Simulation summary

FeGaHf₄ (P4/mcc, No. 124)
functional: SevenNet-0 (machine-learned potential)
remark: without LO-TO splitting
highest-frequency Γ mode without LO–TO splitting: 244 cm⁻¹

CdO₇Si₂Zr (C2, No. 5), -1.5% uniaxial strain parallel to [100]
functional: evGW@r2SCAN
theoretical minimum vertical band gap: 6.930 eV

Na₂NiO₄Pd (P2/m, No. 10), magnetic configuration: parallel
functional: AM05
theoretical E_g: 0.0 eV

Fe₄Ti₅W (P4/mmm, No. 123), pressurized to 4 GPa
functional: r2SCAN
C33: 349.5 GPa
C44: 90.16 GPa
ν_VRH: 0.308
v_L (polycrystal): 6.520 km s⁻¹
polycrystalline transverse sound velocity: 3.433 km s⁻¹
Debye temperature from elastic constants: 484.6 K

CdMgPbS₄Sn (I-4, No. 82)
functional: r2SCAN
atomic volume: 29 Å³ per atom

TiCuSiP (P4/nmm), on the lattice of ZrCuSiP
functional: HSE06
D(E) averaged from about 0.2 eV below to about 0.2 eV above E_F: 0.197 states/eV per atom

AgO₆OsTa (P312, No. 149)
functional: OFR2
D(E) averaged from about 0.2 eV below to about 0.2 eV above E_F: 0.343 states/eV per atom
spin polarization ratio near the Fermi energy: 68.85 %
maximum local spin moment: 1.365 μB

BeCd₃Mg₂Te₆ (P3m1, No. 156)
functional: r2SCAN
directionally averaged hole effective mass (harmonic mean): 0.346 m₀

CaLuMg₆ (P-6m2, No. 187)
functional: BEEF-vdW
bulk modulus B_0: 35 GPa

ZrNbCAs (P3m1)
functional: r2SCAN-L
remark: doubtful: it includes the strain energy of another functional's geometry
total energy with respect to the P-3m1 configuration with 10% unlike-atom pairs: 9.915 meV/atom

N₂SrZr (I-42d, No. 122), pressurized to 3 GPa
functional: r2SCAN-L
atomic volume: 17 Å³ per atom

PtW₃ (Pm-3n, No. 223), at the lattice parameters of Nb₃Pt
functional: PBEsol
bulk modulus B_0: 219 GPa

Pt₅SbSn (P4/mmm, No. 123), pressurized to 3 GPa
functional: PBEsol
atomic volume: 17 Å³ per atom

FeNb₆Sb₂ (P-62m, No. 189)
functional: HISS
theoretical E_g: 0.0 eV

Nb (Im-3m), +0.8% biaxial strain in the (110) plane
functional: MACE-MPA-0 (machine-learned potential)
energy difference ΔE with respect to the unstrained lattice: 0.080 meV/atom
direction-averaged in-plane stress σ_ip (positive for tension): 0.111 GPa

CoRh₄Zr₅ (P4/mmm, No. 123)
functional: SevenNet-l3i5 (machine-learned potential)
ΔE_f: -0.7 eV per atom

Pb4Hf3RuO12 (P4/mmm)
functional: SevenNet-0 (machine-learned potential)
softest optical mode frequency at q = 0 (negative if unstable): -122.5 cm⁻¹

CuAg2NbS3Te (Cm), Cm order with 50% unlike pairs
functional: HSE06
atomic volume: 27 Å³ per atom

HfSSe₅Sn₂ (P3m1, No. 156), +0.75% uniaxial strain parallel to [1-100]
functional: HSE06+D3
remark: doubtful
electron effective mass m*: 0.40 m₀

CoMnPt₂ (I4/mmm, No. 139)
functional: r2SCAN-L
remark: not the ground state
magnetic moment per atom: 1.5 μB per atom

FeNi₉Ti₂ (P4/mmm, No. 123)
functional: MACE-MPA-0 (machine-learned potential)
atomic volume: 12 Å³ per atom

PtNiAl2 (I-4m2)
functional: MS-PBEl
D(E) averaged from about 0.2 eV below to about 0.2 eV above E_F: 0.232 states/eV per atom
avg. Fermi velocity v_F: 7.942 10⁵ m/s
total energy with respect to the Fm-3m structure: 56.07 meV/atom

C15 HfW2 (Fd-3m)
functional: LDA
bulk modulus B_0: 249 GPa

CoGd₆Te₂ (P-62m, No. 189), -3% uniaxial strain parallel to [0001]
functional: PBEsol
cell length a: 8.387 Å
lattice parameter c: 3.755 Å
ρ_calc: 9.131 g/cm3
average nearest-neighbor distance ⟨d_NN⟩: 2.970 Å
shortest Co–neighbor distance in the first coordination shell: 2.728 Å
largest Co–ligand distance in the first coordination shell: 2.728 Å

AlAuS₂ (I-42d, No. 122)
functional: MS0
theoretical minimum vertical band gap: 1.184 eV

Al₃InTe₄ (P6₃mc, No. 186)
functional: HSE06+D3(BJ)
theoretical E_g: 1.4 eV

Al₇P₄Sb₃ (R3m, No. 160)
functional: MACE-MPA-0 (machine-learned potential)
G_H: 31.16 GPa
E_VRH: 81.89 GPa
C11: 119.0 GPa
C12: 50.33 GPa
C13: 47.47 GPa
C33: 132.3 GPa

Al₂InRu₅ (Cmmm, No. 65)
functional: PET-OMat-S (machine-learned potential)
remark: without LO-TO splitting
highest-frequency Γ mode without LO–TO splitting: 286 cm⁻¹

BaFe₄O₇ (P6₃/m, No. 176), +0.75% uniaxial strain parallel to [1-100]
functional: HSE06
remark: not the ground state
lattice parameter c: 13.81 Å
ρ_calc: 4.852 g/cm3
average nearest-neighbor distance ⟨d_NN⟩: 1.980 Å
shortest Fe–neighbor distance in the first coordination shell: 1.870 Å
largest Fe–ligand distance in the first coordination shell: 2.077 Å
mean lateral strain ε_lat: -0.245 %
measured: unstrained BaFe4O7 (P63/m): a = 5.16, c = 13.811 Å (diffraction)

NiPt (Pmma), at 3 GPa
functional: r2SCAN
magnetic moment per atom: 0.7 μB per atom
measured: NiPt (disordered, Fm-3m) at ambient pressure: saturation moment per atom 0.25 μB (disordered, vibrating sample magnetometer)

HfCrAl6 (P4/mmm)
functional: r2SCAN
remark: doubtful
atomic volume: 16 Å³ per atom

GeSiO3 (Pm-3m)
functional: TM
atomic volume: 9 Å³ per atom